Computed values

At the r2SCAN level, Sr2Ag2Sn (C2/c) shows a width of the hyperbolic region of 0.00 eV and an average interband ε₂ between 800 and 2500 nm of 36. At the r2SCAN level, Mn3Rh2Pt (P-3m1) shows a largest magnetic moment from the spin density integrated over an atomic sphere of 3.98 μB. According to r2SCAN, Pt2ZrIn (P63/mmc) has an average interband ε₂ between 800 and 2500 nm of 16. According to r2SCAN+rVV10, NaCSO3Cl3·H2O (P21/c, #14) has a bulk modulus B0 of 18 GPa. At the r2SCAN level, SrNi2P2 (P4/nmm, #129) shows a ρλ along the worst axis of 27.4 ×10⁻¹⁶ Ω m². According to r2SCAN+rVV10, C10H13NaO9 (P-1) has a mean net atomic charge of Na from Bader analysis of 0.90 e, a mean net atomic charge of H from Bader analysis of 0.31 e, a mean net atomic charge of C from Bader analysis of 0.65 e and a mean net atomic charge of O from Bader analysis of -1.26 e. At the r2SCAN+rVV10 level, C22H24O2 (P-1, #2) shows a conduction-band effective mass of 5.40 m_e. At the r2SCAN level, Ir2AuSi4 (R-3m, #166) (remark: elastically unstable) shows an elastic stiffness constant C11 of 180 GPa, an elastic stiffness constant C12 of 150 GPa, an elastic stiffness constant C13 of 89.6 GPa, an elastic stiffness constant C33 of 389 GPa, an elastic stiffness constant C44 of -2.1 GPa and an elastic stiffness constant C14 of -3.3 GPa. According to r2SCAN, Ca2Pt3AlSi4 (P-4m2, #115) has a real part of the dielectric constant at a wavelength of 633 nm of -6.2 and an imaginary part of the dielectric constant at a wavelength of 633 nm of 12. According to r2SCAN, BaSrPt10 (Pmmm, #47) has a theoretical band gap of 0.00 eV. According to r2SCAN, Y5GeAs4 (I4/m, #87) has an Y 4d orbital occupancy per atom of 1.9, a Ge 4s orbital occupancy per atom of 1.4, an EF-referenced center of mass of the occupied Ge 4s partial DOS of -7.51 eV, a Ge 4p orbital occupancy per atom of 3.1, an EF-referenced center of mass of the occupied Ge 4p partial DOS of -0.97 eV and an As 4s orbital occupancy per atom of 1.5. At the r2SCAN level, Ca3Mg2In4 (C2/m, #12) shows a minimum magnesium–indium bond distance d_min of 2.90 Å and a minimum calcium–indium bond distance d_min of 3.23 Å. At the r2SCAN level, VZn15 (P-6m2, #187) shows a logarithmic derivative of the magnetic moment with respect to volume of 0.82 and a bulk modulus −V(∂P/∂V) of 94.5 GPa. At the r2SCAN level, Zr2Pd3Au2 (C2/m) shows a free-carrier plasma frequency of 3.40 eV, a r.m.s. Fermi speed of 4.53 ×10⁵ m/s, a ρ0 × λ of 20.7 ×10⁻¹⁶ Ω m², a plasma frequency along the direction where it is lowest of 2.71 eV, a maximum plasma energy ħω_p of 3.79 eV and a product of bulk resistivity and mean free path (ρ0λ) along the optimal axis of 16.7 ×10⁻¹⁶ Ω m². At the r2SCAN+U level, AlV2F9 (P-3m1, #164) shows an energy above the convex hull of 24 meV atom⁻¹ and a density of 3.07 g cm⁻³. At the r2SCAN+rVV10 level, HgC3NH4Cl2 (P-1, #2) shows a principal component of the electric field gradient at the nitrogen site of -8.09 ×10²¹ V/m², a N-site field-gradient asymmetry parameter of 0.44, an absolute value of the nuclear quadrupole coupling constant of nitrogen of 4.00 MHz and a highest N NQR frequency of 3.44 MHz. At the r2SCAN level, K4UO5 (P-1) shows an elastic stiffness constant C11 of 73.7 GPa, an elastic stiffness constant C12 of 20.5 GPa, an elastic stiffness constant C13 of 22.8 GPa, an elastic stiffness constant C22 of 83.9 GPa, an elastic stiffness constant C23 of 31.0 GPa and an elastic stiffness constant C33 of 90.9 GPa. According to r2SCAN, VNi2Rh6 (C2/m) has a G-modulus of 126 GPa, an elastic modulus of 323 GPa, a Poisson ratio of 0.28, a density of 11.2 g cm⁻³, a bulk modulus −V(∂P/∂V) of 248 GPa and a universal anisotropic index of 0.61. According to r2SCAN, Pt6GaGe (I-42m, #121) has a minimum platinum–germanium bond distance d_min of 2.49 Å and a minimum platinum–gallium bond distance d_min of 2.55 Å. At the r2SCAN+U level, ZrTiMoO6 (Pc) shows a ΔEf of -3.00 eV/atom. According to r2SCAN, MgNiIn (Fddd, #70) (remark: metallic, and in good metals electrons carry most of the heat) has a K/G of 2.31, a speed of longitudinal sound waves of 4.65 km s⁻¹, a transverse acoustic velocity of 2.43 km s⁻¹, a Debye velocity of 2.72 km s⁻¹, a Debye temperature θD of 314 K and a glass limit of κ_lat of 0.80 W/(m K). According to r2SCAN, ErV6Sn6 (P6/mmm, #191) has an Er-5d N(EF) per eV per Er atom of 0.14, a V-3d N(EF) per eV per V atom of 0.51, a Sn-5s N(EF) per eV per Sn atom of 0.010 and a Sn-5p N(EF) per eV per Sn atom of 0.089. According to r2SCAN, NiPt2Si2 (P-1) has an elastic stiffness constant C11 of 258 GPa, an elastic stiffness constant C12 of 183 GPa, an elastic stiffness constant C13 of 145 GPa, an elastic stiffness constant C22 of 373 GPa, an elastic stiffness constant C23 of 163 GPa and an elastic stiffness constant C33 of 241 GPa. At the r2SCAN level, Ba2RhIr (Amm2) shows a D(EF) of 0.51 per eV per atom. At the r2SCAN level, LaEuGa3O7 (Cmm2, #35) shows a mean net atomic charge of La from Bader analysis of 2.23 e, a mean net atomic charge of Eu from Bader analysis of 1.68 e, a mean net atomic charge of Ga from Bader analysis of 1.88 e and a mean net atomic charge of O from Bader analysis of -1.36 e. According to r2SCAN, RbMnPaN3 (P21/m) has a conduction-band effective mass of 2.70 m_e. According to r2SCAN, CaPtGa6 (P4/mmm, #123) has a cell volume per atom of 18.8 Å³ per atom. According to r2SCAN, SrLa3Pt8 (R3m, #160) has a cell volume per atom of 19.9 Å³ per atom. At the r2SCAN+U level, Dy2CuB8O16 (P21/c, #14) shows a cell volume per atom of 9.8 Å³ per atom. When Dy2CuB8O16 (P21/c) is measured, the volume is 9.87 Å³/atom (diffraction). At the r2SCAN level, Hf2Ti3Ir (P63/mmc) shows a mean net atomic charge of Hf from Bader analysis of 0.72 e, a mean net atomic charge of Ti from Bader analysis of 0.47 e and a mean net atomic charge of Ir from Bader analysis of -2.84 e. According to r2SCAN+rVV10, Ba2(C2HO4)2(C2O4)·2H2O (P21/c, #14) has a Ba 5p orbital occupancy per atom of 6.0, a barium 5p band centre (filled states only, valence band top at zero) of -10.15 eV, a H 1s orbital occupancy per atom of 0.4, a hydrogen 1s band centre (filled states only, valence band top at zero) of -7.23 eV, a C 2p orbital occupancy per atom of 1.8 and a carbon 2p band centre (filled states only, valence band top at zero) of -6.22 eV. According to r2SCAN, Ag2MgF4 (Cmmm, #65) has an energy offset between the first and second valence bands of 0.02 eV.